Calculated properties

[DFT (LDA)] (11-20) MoLiC2 surface (R-3m, no. 166), 4.6 Å thick film: work function = 5.06 eV
[DFT-PBE] rutile TiO2 (P42/mnm): volume = 10.7 Å³ per atom [measured: volume 10.41 Å³/atom (diffraction)]
[DFT-PBE] ferroelectric LiNbO3 (R3c) (remark: doubtful: it includes the strain energy of another functional's geometry): energy of formation = -2.59 eV per atom [measured: formation enthalpy -1342 kJ/mol (rhombohedral, powder, 298 K, oxide melt solution calorimetry with thermochemical cycle)]
[DFT-PBEsol] BaTa2O6 (Pbam): static permittivity = 38.0 [measured: BaTa2O6 (phase not stated): static permittivity 22 (film)]
[rSCAN] (11-20) Mg3SSe2 surface (P3m1, no. 156), 8.3 Å thick film: ionization potential = 6.55 eV
[vdW-DF-cx] Ti2CN (R-3m), W substituting for Ti (next to 6 N), 25% W: density of states within about 0.4 eV of the Fermi level = 0.340 states/eV per atom
[DFT-r2SCAN] ordered W0.5Mo0.5N (P-3m1, no. 164), vanadium substitutional on W, 1 out of 9: substitution energy = -2.02 eV
[DFT (LDA)] (100) V3B4 surface (Immm, no. 71), 7.4 Å thick film: computed band gap = 0.00 eV
[r2SCAN+D3(BJ)-ATM] SnSeS, isolated sheet: electron affinity = 5.28 eV
[DFT-PBEsol] TiAu3 (I4/mmm), (100) surface, 4.3 Å film (remark: doubtful: it includes the strain energy of another functional's geometry): surface energy = 1.66 J/m²
[SevenNet-l3i5+D3(BJ) (machine-learned potential)] TiHfPb2O6 (Amm2, no. 38), neutral Pb vacancy defect, 30-atom simulation cell, with respect to the elemental phases: defect formation energy = 4.08 eV
[vdW-DF-C09] In3B2AlSb6 (P2, no. 3), Sn substitutional on Sb (next to 1 B), 1 out of 12: density of states within about 0.4 eV of the Fermi level = 0.169 states/eV per atom
[DFT-PBE] MgGe2O5 (Cmcm, no. 63): volume = 11.0 Å³ per atom
[DFT-PBEsol] ordered Ge0.625Si0.375 (P1, no. 1), neutral Ge vacancy defect (site 4 of 5), Si-rich case, periodic cell with 32 atoms: defect formation energy = 2.91 eV
[rSCAN] zinc-blende HgSe (F-43m), (110) surface, 4.3 Å film: computed smallest direct gap = 1.394 eV [measured: bulk HgSe (F-43m): band gap 0.0 eV (zero-gap material)]
[DFT-PBE] (10-10) TlMo3Te3 surface (P63/m, no. 176), 8.4 Å thick film: work function = 3.61 eV
[DFT-r2SCAN] Al4CuPt3 (R3, no. 146), neutral Cu vacancy defect, supercell of 32 atoms (remark: doubtful): density of states within about 0.4 eV of the Fermi level = 0.176 states/eV per atom
[AM05] (100) Zn2CdS2Se surface (Imm2, no. 44), 5.9 Å thick film: electron affinity = 3.53 eV
[DFT-PBEsol] GaTlTe2 (I4/mcm, no. 140): elastic constant C44 = 18.88 GPa, Poisson's ratio (Hill average) = 0.260, longitudinal speed of sound in a polycrystal = 2.625 km/s, transverse speed of sound in a polycrystal = 1.496 km/s, elastic Debye temperature = 160.5 K [measured: Debye temperature 155 K (TlSe type)]
[DFT-PBEsol] (100) FeNi3 surface (I4/mmm, no. 139), 5.2 Å thick film: surface energy = 2.75 J/m²
[DFT-r2SCAN] (100) ordered In0.75Ga0.25Te surface (I-42m, no. 121), 4.1 Å thick film: computed smallest direct gap = 0.891 eV
[DFT-r2SCAN] scheelite-type MoSrO4 (I41/a, no. 88): lattice constant a = 5.412 Å, lattice constant c = 11.98 Å [measured: a = 5.38, c = 11.98 Å (H0_4 type)]
[rSCAN] (10-10) wurtzite CdSe surface, 7.5 Å thick film: electron affinity = 4.25 eV [measured: CdSe (wurtzite, P63mc): electron affinity 4.95 eV (300 K)]
[HSEsol] Ga4Al4SiGe3O20 (P1): computed band gap = 4.80 eV
[DFT-PBE] (100) B-phase VO2 surface, 5.7 Å thick film: mean distance to the nearest neighbour = 1.774 Å, distance between the film's outermost nuclei = 4.015 Å, shortest distance between two atoms = 1.717 Å
[DFT-PBE] PdFe (R-3m), Mn substituting for Fe, 6.25% Mn: density of states within about 0.4 eV of the Fermi level = 0.979 states/eV per atom, spin polarisation near the Fermi level = -63.96 %, net spin moment of the cell = 51.6 μB, largest spin moment on one atom = 3.647 μB
[DFT-PBEsol] LiScTe4 (P21/c), (001) surface, 13.9 Å film: electron affinity = 4.40 eV
[PBE0@PBE] (010) LiAsSe2 surface (Cc, no. 9), 5.4 Å thick film: electron affinity = 3.73 eV
[DFT-PBEsol] ordered MgSe0.5Te0.5 (Pmn21, no. 31): lattice constant a = 4.379 Å, lattice constant b = 7.635 Å, lattice constant c = 7.061 Å, density = 3.590 g/cm³, mean distance to the nearest neighbour = 2.625 Å, mean distance from Se to its 4 nearest neighbours = 2.597 Å
[HSE06@PBE] (11-20) LuLaO3 surface (P3m1, no. 156), 5.6 Å thick film: electron affinity = 1.29 eV
[DFT-r2SCAN] NbTi2Hf2N5 (R3m, no. 160), Zr substitutional on Hf (site 1 of 2), 25% Zr doping: lattice constant a = 3.119 Å, lattice constant c = 37.98 Å, mean distance from the doped site to its 6 nearest neighbours = 2.257 Å, change in volume per atom = 0.308 %
[rev-vdW-DF2] α-B (R-3m, no. 166), neutral vacancy (7-fold site), supercell of 48 atoms: computed widest gap near the Fermi level = 0.801 eV, computed gap between filled and empty levels = 0.000 eV [measured: undoped B (phase not stated): band gap 1.55 eV (298 K)]